With PET-OMAD-S (machine-learned potential), we obtain for Ta₂Ti₂CN (space group P3m1) (remark: without LO-TO splitting) a highest phonon wavenumber at q = 0 (without LO–TO splitting) of 658 cm^-1.

With SevenNet-0 (machine-learned potential), we obtain for MnIn (space group P6/mmm) (remark: without LO-TO splitting) a highest phonon wavenumber at q = 0 (without LO–TO splitting) of 242 cm^-1.

Calculations on Sc₂AlN₃ (space group C2/m) with PET-MAD-S 1.6 (machine-learned potential) (remark: without LO-TO splitting) yield a highest phonon wavenumber at q = 0 (without LO–TO splitting) of 763 cm^-1.

Calculations on Zr₃N₂ (space group R3̄m) (at p = 4.5 GPa) with HSE06 (remark: without LO-TO splitting) yield a highest phonon wavenumber at q = 0 (without LO–TO splitting) of 519 cm^-1.

With MACE-MPA-0 (machine-learned potential), we obtain for YbHgSn (space group P6₃mc) (-2% isotropic strain within the (0001) plane) (remark: without LO-TO splitting) a highest phonon wavenumber at q = 0 (without LO–TO splitting) of 143 cm^-1.

Calculations on Mo₂Sn₂PtS₁₀ (space group P3̄m1) with rVV10 (remark: without LO-TO splitting) yield a highest phonon wavenumber at q = 0 (without LO–TO splitting) of 364 cm^-1.

With CHGNet 0.3.0 (machine-learned potential), we obtain for RuIrO₄ (space group Cmmm) (remark: without LO-TO splitting) a highest phonon wavenumber at q = 0 (without LO–TO splitting) of 601 cm^-1.

Calculations on Nb₃Mo₃IrAl (space group R3) with MACE-MPA-0 (machine-learned potential) (remark: without LO-TO splitting) yield a highest phonon wavenumber at q = 0 (without LO–TO splitting) of 266 cm^-1.

Calculations on Pb₃MgGeTe₅ (space group R3m) (using the Pb₃MgSnTe₅ cell parameters) with r2SCAN (remark: without LO-TO splitting) yield a highest phonon wavenumber at q = 0 (without LO–TO splitting) of 195 cm^-1.

With PBEsol, we obtain for MgSc₂Rh (space group P4mm) (at p = 6 GPa) (remark: without LO-TO splitting) a highest phonon wavenumber at q = 0 (without LO–TO splitting) of 316 cm^-1.

With HSE06+D3, we obtain for XeF₂ (space group I4/mmm) (at p = 2 GPa) (remark: without LO-TO splitting) a highest phonon wavenumber at q = 0 (without LO–TO splitting) of 525 cm^-1.

With PBEsol, we obtain for Sc₄HfTiIn₆ (space group I4/mmm) (remark: without LO-TO splitting) a highest phonon wavenumber at q = 0 (without LO–TO splitting) of 250 cm^-1.

With HSEsol, we obtain for Sc₆YGaO₁₂ (space group R3̄) (remark: without LO-TO splitting) a highest phonon wavenumber at q = 0 (without LO–TO splitting) of 671 cm^-1.

With PET-MAD-S 1.6 (machine-learned potential), we obtain for Cu10InSn (space group C2/m) (-0.8% biaxial strain in the (010) plane) (remark: without LO-TO splitting) a highest phonon wavenumber at q = 0 (without LO–TO splitting) of 234 cm^-1.

Calculations on Nb₂BC (space group Amm2) (using the V₂BC cell parameters) with MACE-MPA-0 (machine-learned potential) (remark: without LO-TO splitting) yield a highest phonon wavenumber at q = 0 (without LO–TO splitting) of 800 cm^-1.

With HSE06, we obtain for SrLiIn₄Pd₂ (space group Immm) (remark: without LO-TO splitting) a highest phonon wavenumber at q = 0 (without LO–TO splitting) of 450 cm^-1.

Calculations on CrB₄ (space group Immm) (-1.6% uniaxial strain parallel to [100]) with HSE06 (remark: without LO-TO splitting) yield a highest phonon wavenumber at q = 0 (without LO–TO splitting) of 1018 cm^-1.

With r2SCAN, we obtain for Ga₅AlPSb₅ (space group P3m1) (remark: without LO-TO splitting) a highest phonon wavenumber at q = 0 (without LO–TO splitting) of 344 cm^-1.

Calculations on AlPO₄ (space group P2/c) with r2SCAN (remark: without LO-TO splitting) yield a highest phonon wavenumber at q = 0 (without LO–TO splitting) of 953 cm^-1.

With r2SCAN, we obtain for Pd₂CuSn (space group I4/mmm) (-3% isotropic strain within the (010) plane) (remark: without LO-TO splitting) a highest phonon wavenumber at q = 0 (without LO–TO splitting) of 198 cm^-1.

Calculations on B19 MoPt (under +1.2% shear between [010] and [001]) with HSE06 (remark: without LO-TO splitting) yield a highest phonon wavenumber at q = 0 (without LO–TO splitting) of 230 cm^-1.

With r2SCAN, we obtain for VFe₄AlSi₂ (space group R3̄m) (remark: without LO-TO splitting) a highest phonon wavenumber at q = 0 (without LO–TO splitting) of 397 cm^-1.

Calculations on SnAs₂Te₄ (space group R3̄m) with rVV10 (remark: without LO-TO splitting) yield a highest phonon wavenumber at q = 0 (without LO–TO splitting) of 172 cm^-1.

Calculations on Al₂BP₃ (space group I4̄m2) with LDA (remark: without LO-TO splitting) yield a highest phonon wavenumber at q = 0 (without LO–TO splitting) of 646 cm^-1.

With r2SCAN+D4, we obtain for SrMgO₂ (space group P3₁21) (remark: without LO-TO splitting) a highest phonon wavenumber at q = 0 (without LO–TO splitting) of 665 cm^-1.

With optB86b-vdW, we obtain for As₂Se₃ (space group P3̄m1) (+0.8% isotropic strain within the (0001) plane) (remark: without LO-TO splitting) a highest phonon wavenumber at q = 0 (without LO–TO splitting) of 245 cm^-1.

With PET-OMat-S (machine-learned potential), we obtain for SrIr₃B₂ (space group P6/mmm) (using the BaIr₃B₂ cell parameters) (remark: without LO-TO splitting) a highest phonon wavenumber at q = 0 (without LO–TO splitting) of 603 cm^-1.

With r2SCAN, we obtain for BaMnRhP2 (space group I-4m2) (remark: without LO-TO splitting) a highest phonon wavenumber at q = 0 (without LO–TO splitting) of 397 cm^-1.

Calculations on Sc₂Se₂Te (space group Immm) with r2SCAN (remark: without LO-TO splitting) yield a highest phonon wavenumber at q = 0 (without LO–TO splitting) of 255 cm^-1.

Calculations on Hf₂NbSe₆ (space group R3̄) with HSE06+D3(BJ) (remark: without LO-TO splitting) yield a highest phonon wavenumber at q = 0 (without LO–TO splitting) of 265 cm^-1.

With r2SCAN, we obtain for In₂GaAlO₆ (space group P6̄m2) (at p = 10 GPa) (remark: without LO-TO splitting) a highest phonon wavenumber at q = 0 (without LO–TO splitting) of 797 cm^-1.

In the lab, unstrained GaSe0.5S0.5 (alloy, layered hexagonal, P63/mmc) shows a highest zone-centre phonon of 340 cm⁻¹ (Raman spectroscopy). With r2SCAN+D3(BJ), we obtain for ordered GaSe₀.₅S₀.₅ (space group R3m) (+1% axial strain along [11̄00] at fixed cross-section) (remark: without LO-TO splitting) a highest phonon wavenumber at q = 0 (without LO–TO splitting) of 346 cm^-1.